* lutetium sesquisulfide (R$\bar{3}$m), under biaxial strain of +1% in the (0001) plane: rev-vdW-DF2 computed bandgap energy 2.02 eV; vs expt.: unstrained Lu2S3 (R-3c): band gap = 3.44 eV (295 K, optical absorption edge)